trigonal Te in P3121, #152, at p = 8 GPa; PBE+D3(BJ); calculated band gap 0.00 eV [lab value: Te (hexagonal, P3121) at ambient pressure: band gap = 0.33 eV]
Mn5 Pd1 in P-3m1, #164; GGA-PBE; density of states N(E) averaged over approximately EF ± 0.4 eV 1.345 states/eV per atom
O4 Si1 Zr1 in P2, #3; GGA-PBEsol; GH 11.94 GPa; modulus of elasticity (Hill average) 32.41 GPa; Poisson's ratio (Hill) 0.358; polycrystalline P-wave velocity 4.078 km s⁻¹; transverse acoustic velocity vT in polycrystalline form 1.920 km s⁻¹ [lab value: O4 Si1 Zr1 (phase not stated): shear modulus = 109 GPa (isotropic average); O4 Si1 Zr1 (zircon, I41/amd): Young's modulus = 230 GPa (298 K, approximate), Poisson's ratio = 0.25 (298 K), transverse speed of sound = 4.828 km/s (single crystal, 298 K, Hill average from single-crystal elastic constants, ultrasonic pulse); O4 Si1 Zr1 (zircon, metamict): longitudinal speed of sound = 8.308 km/s (single crystal, 298 K, metamict (radiation-damaged), Hill average from single-crystal elastic constants, ultrasonic pulse)]
cuprite Cu2O, +2.25% shear deformation between [001] and [110]; GGA-PBE (remark: without LO-TO splitting); ω_max(Γ) 612 cm-1 [lab value: unstrained Cu2O (cuprite, Pn-3m): highest zone-centre phonon = 605 cm⁻¹ (single crystal, infrared reflectance with Kramers-Kronig transformation)]